compound & space group & theory & ΔEf [eV atom⁻¹] & lab value \\
\hline
ThHf4C5 & R-3m & DFT (r2SCAN) & -0.84 & - \\
Rb3Br2Cl & I4/mmm, #139 & r2SCAN+rVV10 & -2.07 & - \\
Ni7Cu3 & C2/m & DFT (r2SCAN) & 0.06 & - \\
Mo2MnB2 & P4/mbm, #127 & DFT (r2SCAN) & -0.50 & - \\
Rb4AuI3 & Cmmm & r2SCAN+rVV10 & -1.31 & - \\
MgZr4N & C2/c, #15 & DFT (r2SCAN) & -0.65 & - \\
Zn3BeSe4 & I-42m, #121 & DFT (LDA) & -0.70 & - \\
CuSbS2 & Pnma & DFT (r2SCAN) & -0.27 & formation enthalpy -126.9 kJ/mol (powder, 298 K, EMF with a Cu+ solid electrolyte) \\